Calculated properties

| Compound | Symmetry | System | experiment | Functional | Remark | Volume [Å³ per atom] |
|---|---|---|---|---|---|---|
| SrAuO2 | C2/m | - | - | DFT (PBEsol) | - | 15.5 |
| As4Ca3Ga2 | C2/c | - | - | DFT-LDA | - | 23.0 |
| epsilon-Ti2N | P42/mnm | -0.75% uniaxial strain along [110] | unstrained Ti2N (P42/mnm): volume 12.37 Å³/atom (diffraction) | PET-OMat-S (machine-learned potential) | - | 12.4 |
| GaInSe3 | Cmc2_1 | - | - | PET-OMat-S+D3(BJ) (machine-learned potential) | - | 25.6 |
| AuGaSSe | I2_12_12_1 | - | - | r2SCAN meta-GGA | - | 22.7 |
| PdPt2Zn3Zr3 | P-62m | - | - | r²SCAN+SOC | - | 17.3 |
| YIn2SbTe6 | Pm | - | - | r²SCAN+rVV10 | - | 33.2 |
| D022 niobium trialuminide | - | -0.8% biaxial strain parallel to (110) | - | optB88-vdW | - | 15.9 |
| AlGaIn2Se4 | P1 | - | - | SevenNet-l3i5 (machine-learned potential) | - | 28.1 |
| Ge4SSe4Sn | R3m | -1% axial strain in the [0001] direction | - | SevenNet-l3i5 (machine-learned potential) | - | 24.4 |
| Pb5SnTe6 | C2/m | +0.75% biaxial strain parallel to (100) | - | r2SCAN meta-GGA | - | 34.7 |
| AlCs2F6Na | Fm-3m | - | AlCs2F6Na (R-3m): volume 16.42 Å³/atom (diffraction) | r2SCAN meta-GGA | - | 15.9 |
| MgRh2W | P4/mmm | - | - | WC | - | 14.8 |
| rock-salt indium mononitride | Fm-3m | +1% axial strain in the [111] direction | unstrained InN (P63mc): volume 15.39 Å³/atom (diffraction) | PET-OMAD-S (machine-learned potential) | - | 12.7 |
| Mg3BN3 | P4/mmm | started as P4/mmm | Mg3BN3 (P63/mmc): volume 12.46 Å³/atom (diffraction) | r2SCAN meta-GGA | - | 10.7 |
| HgSeTeZn | P3m1 | - | - | PBEsol0+SOC | doubtful: the cell isn't fully relaxed | 27.8 |
| NbP2Ta | Pmm2 | - | - | r²SCAN+rVV10+SOC | - | 15.7 |
| AgPbSeF | P4/nmm | -1% biaxial strain in the (001) plane | - | DFT (PBEsol) | - | 19.4 |
| zinc-blende SiGe | F-43m | +1.2% uniaxial strain along [001] | - | r2SCAN meta-GGA | - | 21.4 |
| Nb2Mn3Si | R-3m | - | - | SevenNet-l3i5 (machine-learned potential) | - | 13.4 |
| YPt2In | Fm-3m | - | - | r2SCAN meta-GGA | - | 19.4 |
| AlN2Sc | C2/m | - | - | DFT (PBEsol) | - | 9.8 |
| In2AlAsSb2 | P3m1 | +2% biaxial strain in the (0001) plane | - | N12 | - | 31.3 |
| AlBiO3 | C2/m | +1% biaxial strain in the (001) plane | - | SevenNet-0 (machine-learned potential) | - | 12.6 |
| KO6SrTi2 | P4/mmm | - | - | DFT (PBEsol) | - | 11.9 |
| CuNb7 | P4/mmm | - | - | r2SCAN meta-GGA | - | 17.3 |
| FeIr5 | Cmmm | +1.2% uniaxial strain along [100] | - | DFT (PBEsol) | - | 13.6 |
| vulcanite CuTe | Pmmn | +4.5% biaxial strain in the (001) plane | unstrained CuTe (Pmmn): volume 22.45 Å³/atom (diffraction) | optB88-vdW | - | 25.0 |
| AlMgZr2 | Cmmm | - | - | r2SCAN meta-GGA | - | 20.5 |
| AuBa2Cu | P6_3/mmc | -0.75% axial strain in the [1-100] direction | - | HSE06 hybrid DFT | - | 39.1 |
| Mg4ZnHgO6 | C2/m | - | - | BEEF-vdW | - | 10.9 |
| Ni2OS11Ta4 | Cm | - | - | r2SCAN meta-GGA | - | 18.8 |